Simulation summary

- (100) Nd$_{2}$Rh$_{4}$In$_{3}$ surface (#64): r2SCAN meta-GGA surface energy 1.37 J/m2
- Ti3Ga3Al2 (Pmmm): r2SCAN meta-GGA formation energy -0.47 eV/atom
- (110) CsCl-type ScIr surface: r2SCAN meta-GGA work function 4.18 eV
- (001) BaSrRuO$_{4}$ surface (#107): RPBE adsorption energy of H by RPBE -0.537 eV
- Bi3InO6 (R-3): r2SCANh net magnetic moment 0.00 μB/atom
- PtSi$_{7}$O$_{16}$ (#5): r2SCAN meta-GGA largest atomic moment 0.70 μB, magnetisation 0.06 T
- Au: DFT (PBEsol) bulk modulus 176 GPa; vs expt.: bulk modulus 180 GPa (fcc)
- CdI2-type HfS$_{2}$: HSE06+D3 volume 21.2 Å³/atom
- (110) L21 Pd$_{2}$TiSn surface: r2SCAN meta-GGA surface energy 1.35 J/m2
- CaZnSi3O8 (P-1): HSE06 hybrid DFT calculated least direct gap 6.08 eV
- KDyTiO$_{4}$ (#57): HSE06 hybrid DFT (remark: 4f levels left out) calculated least direct gap 4.03 eV, calculated band gap with spin-orbit coupling 4.03 eV
- In2AsP (P-4m2): r2SCAN meta-GGA volume 27.1 Å³/atom
- Hf$_{4}$PdCu (#65): r2SCAN meta-GGA formation energy -0.33 eV/atom
- MgTi (Cmme): r2SCAN meta-GGA net magnetic moment 0.00 μB/atom
- KPt$_{4}$Si$_{4}$ (#97): r2SCAN meta-GGA formation energy -0.75 eV/atom
- PbS (#63), S-site vacancy: the study of a defect in HSE06 (with r2SCAN+rVV10's lattice and size correction) distance of the anion vacancy's deepest level from a band edge, by HSE06 0.56 eV, defect's donor level by HSE06, below the conduction-band bottom 0.56 eV
- K$_{2}$HgTe$_{2}$ (#72): r2SCAN+rVV10 bulk modulus 19 GPa
- NaCu$_{7}$P$_{16}$ (#1): r2SCAN meta-GGA net magnetic moment 0.00 μB/atom
- (131) Zr$_{3}$GeSi surface (#65): r2SCAN meta-GGA (remark: on (131), next to Zr) energy of H2O's fragments side by side in r2SCAN -3.00 eV
- VFeB (#62): r2SCAN meta-GGA density 6.75 g/cm³, energy above competing phases 114 meV/atom, cohesive energy 5.67 eV/atom, states at Fermi level 0.38 per eV per atom
- Zr$_{3}$Cu$_{4}$Ge$_{6}$ (#139): r2SCAN+rVV10 formation energy -0.48 eV/atom
- wurtzite CdSe, neutral Cd-site vacancy: r2SCAN+rVV10 change of the net moment by a vacancy 0.00 μB
- wurtz-kesterite Li$_{2}$ZnSnS$_{4}$, start: r²SCAN: GW (G0W0@r2SCAN) calculated band gap 3.97 eV; vs expt.: band gap 2.87 eV (powder, diffuse reflectance)
- (100) Sm$_{4}$O$_{4}$Se$_{3}$ surface (#38), against: Si: HSE06, as a correction to r2SCAN+rVV10 (remark: a learned potential puts a cut that couldn't be used 0.13 J/m² lower; 4f levels left out) ionisation energy by HSE06 5.20 eV, electron affinity by HSE06 3.14 eV